Task: estimate the PBEsol result for Cu5Sc (P6/mmm, hexagonal) (remark: without LO-TO splitting).
Answer: highest-frequency Γ mode without LO–TO splitting 329 cm-1

Task: estimate the BEEF-vdW result for Al3Co4Ge (P4/mmm, tetragonal).
Answer: D(E) averaged from about 0.2 eV below to about 0.2 eV above E_F 0.468 states/eV per atom, spin polarisation of the electronic states near the Fermi level 42.47 % and maximum atom-resolved spin moment 0.617 Bohr magnetons

Q: What does BLYP give for AlAsGa3N3 (P3m1, trigonal)?
A: The cell volume per atom is 14.8 A^3/atom.

Q: What does PET-OMat-S (machine-learned potential) give for La3Sb2Te (P-3m1, trigonal)?
A: The enthalpy of formation is -1.42 eV/atom.

Q: What does vdW-DF2 give for F6Li2Ti (P-31m, trigonal)?
A: The hole eff. mass (directional harmonic avg.) is 2.196 m_e, the G_H is 40.76 GPa, the Young's modulus (Voigt–Reuss–Hill average) is 101.1 GPa, the second-order elastic constant C11 is 110.0 GPa and the second-order elastic constant C12 is 32.75 GPa.

Task: estimate the PET-MAD-S 1.6 (machine-learned potential) result for AlI4Li (I-4, tetragonal) ((100)-plane biaxial strain: -0.5%).
Answer: cell volume per atom 40.2 A^3/atom

Q: What does r²SCAN give for CuNiTe (F-43m, cubic) (pressure: 5 GPa)?
A: The cell volume per atom is 15.8 A^3/atom.

Task: estimate the r²SCAN result for BeHg4Se5TeZn (Cm, monoclinic).
Answer: D_calc 7.230 g/cc, mean nearest-neighbour distance 2.455 Å, a 7.320 Å, lattice parameter b 12.58 Å, lattice parameter c 6.978 Å and β (conventional cell) 90.38 deg

Q: What does HSE06 give for AgGaSTe (I2_12_12_1, orthorhombic)?
A: The cell volume per atom is 26.0 A^3/atom.

Task: estimate the PBEsol result for PtRh3 (Pmm2, orthorhombic) (same cell size and shape as PtAu3) (remark: doubtful).
Answer: ρ(300 K) 36.5 μΩ cm

Q: What does PBEsol give for Co5Ti (Cmmm, orthorhombic) (same cell size and shape as TiIr5) (remark: doubtful)?
A: The D(E) averaged from about 0.2 eV below to about 0.2 eV above E_F is 1.068 states/eV per atom, the spin polarisation of the electronic states near the Fermi level is -61.03 % and the maximum atom-resolved spin moment is 1.705 Bohr magnetons.

Task: estimate the rVV10 result for AuTi2 (I4/mmm, tetragonal).
Answer: cell volume per atom 17.5 A^3/atom

Task: estimate the PET-MAD-S 1.6 (machine-learned potential) result for Ga2GeMgN4 (I-4, tetragonal).
Answer: bulk elastic modulus 175 GPa

Task: estimate the r²SCAN result for Al4AsIn2P5 (P3m1, trigonal) (remark: doubtful).
Answer: c-axis lattice thermal conductivity at 300 K 12.57 W m-1 K-1

Q: What does LDA give for ordered Mg0.5CdZn0.5SO (Pm, monoclinic)?
A: The calculated E_gap is 1.12 eV.

Task: estimate the WC result for O3Sr (Aea2, orthorhombic) ([100]–[010] shear strain: +3%).
Answer: strain energy per atom 1.268 meV/atom and stress in shear 0.952 GPa

Q: What does HSE06 give for TiV2Ru (F-43m) (at 3 GPa)?
A: The lowest zone-center optical phonon frequency (negative if imaginary) is 217.3 cm-1.

Q: What does MACE-MPA-0+D3(BJ) (machine-learned potential) give for ordered AgAuTe0.5Se0.5 (Cmm2, orthorhombic)?
A: The enthalpy of formation is 0.02 eV/atom.

Q: What does WC give for Li2NaZnF6 (Fm-3m)?
A: The cell volume per atom is 13.1 A^3/atom.

Q: What does r²SCAN give for AuI4K5 (I4/mmm, tetragonal)?
A: The enthalpy of formation is -1.50 eV/atom.

Task: estimate the optB86b-vdW result for MoTi4 (C2/m, monoclinic).
Answer: cell volume per atom 16.4 A^3/atom

Q: What does MACE-MPA-0+D3(BJ) (machine-learned potential) give for AlInO3 (C2/m, monoclinic)?
A: The cell volume per atom is 11.7 A^3/atom.

Q: What does OFR2 give for Ba3OSe2 (P-3m1, trigonal)?
A: The hole eff. mass (directional harmonic avg.) is 0.588 m_e.

Q: What does rVV10 give for P (R-3m, rhombohedral)?
A: The cell volume per atom is 25.7 A^3/atom.
When P (Cmce) is measured, the volume is 19.03 Å³/atom (293 K, diffraction).

Q: What does HISS give for CaTe (F-43m, cubic) (pressure: 1.5 GPa)?
A: The calculated E_gap is 4.07 eV.
Experiment gives CaTe (Fm-3m) at ambient pressure an optical gap of 4.1 eV.

Task: estimate the PBEsol result for CSi7 (Pmm2, orthorhombic) (remark: without LO-TO splitting).
Answer: highest-frequency Γ mode without LO–TO splitting 698 cm-1

Task: estimate the HISS+SOC result for SnMoS4 (Cm).
Answer: D(E) averaged from about 0.2 eV below to about 0.2 eV above E_F 0.231 states/eV per atom

Q: What does PBEsol give for CsCu3S2 (P-3m1, trigonal)?
A: The cell volume per atom is 26.3 A^3/atom.

Q: What does r²SCAN give for Ba2Mg2Te3Se (Pm)?
A: The one-third of the trace of the high-frequency dielectric tensor is 6.442 and the zero-frequency electronic refractive index (directional average) is 2.538.

Q: What does r²SCAN give for ordered Hf0.5Zr0.5RuSb (P-4m2, tetragonal)?
A: The cell volume per atom is 20.8 A^3/atom.

Task: estimate the r²SCAN result for I3Rb2Tl (Immm, orthorhombic).
Answer: one-third of the trace of the high-frequency dielectric tensor 3.301 and zero-frequency electronic refractive index (directional average) 1.817

Task: estimate the PBEsol result for ordered Zn0.8Hg0.2S (R3m, rhombohedral).
Answer: hole eff. mass (directional harmonic avg.) 0.438 m_e, G_H 29.10 GPa, Young's modulus (Voigt–Reuss–Hill average) 77.14 GPa, second-order elastic constant C11 116.0 GPa and second-order elastic constant C12 51.04 GPa